{"compound": "MgZrO3", "space_group": "Pm-3m", "method": "TPSS", "average volume per atom [Å3/atom]": 13.8}
{"compound": "KCoO₂", "space_group": "Cmme, orthorhombic", "system": "-1% isotropic strain within the (110) plane", "method": "PBEsol", "largest on-site spin moment [μ_B]": 2.517, "strain energy [meV/atom]": 1.579, "average in-plane stress (tensile positive) [GPa]": -1.621}
{"compound": "breithauptite (NiSb)", "space_group": "P63/mmc", "method": "PBEsol", "lowest optical phonon frequency at Γ (imaginary shown as negative) [cm-1]": 133.7}
{"compound": "ordered Sn₀.₅Si₂.₅Ge₂C", "space_group": "Cm, monoclinic", "system": "+2.4% uniaxial deformation along [100], cell otherwise fixed", "method": "LDA", "N(E) within ~0.4 eV of E_F [states/eV per atom]": 0.065, "strain energy [meV/atom]": 5.733, "σ_uniaxial (tensile > 0) [GPa]": 4.286}
{"compound": "Mn3Co3GaGe", "space_group": "P4mm", "method": "rSCAN", "N(E) within ~0.2 eV of E_F [states/eV per atom]": 0.795, "spin polarisation in the vicinity of the Fermi level [%]": -16.07, "largest on-site spin moment [μ_B]": 2.903}
{"compound": "LiLaPbP2", "space_group": "Pmmm", "system": "+0.75% uniaxial strain along [100]", "method": "PET-MAD-S 1.6 (machine-learned potential)", "average volume per atom [Å3/atom]": 22.3}
{"compound": "chalcopyrite ZGP", "space_group": "I-42d, tetragonal", "observed": "hole mass = 0.5 m_e (chalcopyrite)", "method": "PBEsol", "harmonic mean of the directional hole effective masses [m_0]": 0.185}
{"compound": "nickel", "observed": "saturation moment per atom = 0.605 μB", "method": "LDA", "net magnetization [Bohr magnetons per atom]": 0.62}
{"compound": "Hf₂VTiO₈", "space_group": "P-4m2, tetragonal", "method": "PBE", "remark": "doubtful: it includes the strain energy of another functional's geometry", "E_f [eV atom⁻¹]": -2.97}
{"compound": "tetragonal perovskite lead titanium oxide", "system": "uniaxial [100] strain of +3%", "observed": "unstrained PbTiO3 (P4mm): volume = 12.67 Å³/atom (158 K, diffraction)", "method": "PET-OMAD-S (machine-learned potential)", "remark": "doubtful: the cells may differ in a second way, such as a distortion that only some of them made, so their differences needn't come from the stated change", "average volume per atom [Å3/atom]": 12.4}
{"compound": "Sr₂NiTeO₆", "space_group": "I4/m, tetragonal", "method": "PBE", "remark": "not the ground state; doubtful: it includes the strain energy of another functional's geometry", "E_f [eV atom⁻¹]": -1.75}
{"compound": "hcp hafnium metal", "space_group": "P6₃/mmc, hexagonal", "observed": "volume = 22.35 Å³/atom (diffraction)", "method": "PBEsol", "average volume per atom [Å3/atom]": 21.5}
{"compound": "Ta₅Nb", "space_group": "P2/m, monoclinic", "method": "PBEsol", "density of states at the Fermi level [states/eV per atom]": 1.262, "G_H [GPa]": 62.91, "Young's modulus (Voigt–Reuss–Hill average) [GPa]": 171.1}
{"compound": "SnPtSe₄", "space_group": "P2/m, monoclinic", "method": "optB88-vdW", "remark": "doubtful", "N(E) within ~0.2 eV of E_F [states/eV per atom]": 0.079}
{"compound": "yttrium orthoscandate", "space_group": "Pm-3m, cubic", "method": "WC", "calculated smallest direct gap [eV]": 2.364}
{"compound": "HfPtSi2", "space_group": "Pmc21", "system": "-3.6% biaxial strain in the (010) plane", "method": "PBE", "calculated band-gap energy [eV]": 0.00}
{"compound": "ordered ZnS₀.₈₇₅Te₀.₁₂₅", "space_group": "P3m1, trigonal", "system": "+2.4% uniaxial deformation along [11-20], cell otherwise fixed", "method": "PBEsol", "mean nearest-neighbor separation [Å]": 2.347, "minimum first-shell coordination distance d_min of Zn [Å]": 2.304, "distance from zinc to the furthest atom in its first coordination sphere [Å]": 2.629}
{"compound": "WMoSe3Te", "space_group": "P3m1", "system": "-1.5% uniaxial strain along [1-100]", "method": "SevenNet-l3i5+D3(BJ) (machine-learned potential)", "strain energy [meV/atom]": 1.369, "σ_uniaxial (tensile > 0) [GPa]": -1.379}
{"compound": "hexagonal close-packed thallium metal", "system": "-0.5% isotropic strain within the (0001) plane", "observed": "unstrained Tl (P63/mmc): volume = 28.57 Å³/atom (297 K, diffraction)", "method": "r2SCAN", "remark": "doubtful: the k-mesh, or the interpolation on it, may be too coarse", "average volume per atom [Å3/atom]": 30.0}
{"compound": "2H-molybdenum(IV) telluride", "space_group": "P6₃/mmc, hexagonal", "system": "uniaxial [11-20] strain of +2%", "method": "r2SCAN+rVV10", "strain energy [meV/atom]": 3.416, "σ_uniaxial (tensile > 0) [GPa]": 2.151}
{"compound": "LiScAs2O7", "space_group": "C2", "system": "+2.4% uniaxial strain along [100], other dimensions held", "method": "PET-OMAD-S (machine-learned potential)", "strain energy [meV/atom]": 2.866, "σ_uniaxial (tensile > 0) [GPa]": 2.981}
{"compound": "LiInW2O8", "space_group": "P2", "method": "PBE+U", "remark": "doubtful", "harmonic mean of the directional hole effective masses [m_0]": 2.851}
{"compound": "ordered TiSi₀.₅Ge₀.₅", "space_group": "Immm, orthorhombic", "method": "PBE", "average volume per atom [Å3/atom]": 15.4}
{"compound": "Y2ScInN4", "space_group": "Cm", "system": "+1% biaxial strain in the (001) plane", "method": "r2SCAN", "lowest optical phonon frequency at Γ (imaginary shown as negative) [cm-1]": 101.4, "mean clamped-ion dielectric constant": 8.304, "isotropically averaged refractive index n(λ → ∞)": 2.882}
{"compound": "RuNi2Si", "space_group": "Fm-3m", "method": "PBE+rVV10L", "N(E) within ~0.2 eV of E_F [states/eV per atom]": 1.185, "average Fermi velocity [10⁵ m/s]": 1.720}
{"compound": "ordered In₀.₅Ga₀.₂₅Al₀.₂₅As", "space_group": "Pmm2, orthorhombic", "system": "-1.6% isotropic strain within the (100) plane", "method": "PBE+D4", "harmonic mean of the directional hole effective masses [m_0]": 0.067, "strain energy [meV/atom]": 5.182, "average in-plane stress (tensile positive) [GPa]": -2.033}
{"compound": "ordered HgS₀.₅Se₀.₅", "space_group": "P3m1, trigonal", "method": "PBEsol", "remark": "doubtful", "G_H [GPa]": 13.86, "Young's modulus (Voigt–Reuss–Hill average) [GPa]": 38.34, "C11 [GPa]": 73.61, "C12 [GPa]": 49.37, "C13 [GPa]": 39.66, "C33 [GPa]": 87.97}
{"compound": "In₂GeSiO₇", "space_group": "Cm, monoclinic", "method": "PBEsol", "calculated band-gap energy [eV]": 2.47}
{"compound": "Fe₃Co₂Pt", "space_group": "P-3m1, trigonal", "method": "PBEsol", "net magnetization [Bohr magnetons per atom]": 2.10}
{"compound": "BaSrHf2O6", "space_group": "P4/mmm", "system": "-1.2% uniaxial strain along [110]", "method": "PET-OMat-S (machine-learned potential)", "average volume per atom [Å3/atom]": 14.4}
{"compound": "Mo₃SSe₃Te₂", "system": "two-dimensional crystal, isotropic in-plane strain of +1%", "method": "revPBE", "remark": "doubtful", "VBM depth below vacuum [eV]": 5.17}
{"compound": "GeSSe", "space_group": "Cc, monoclinic", "system": "-3% uniaxial deformation along [001], cell otherwise fixed", "method": "HSE06", "calculated smallest direct gap [eV]": 2.870}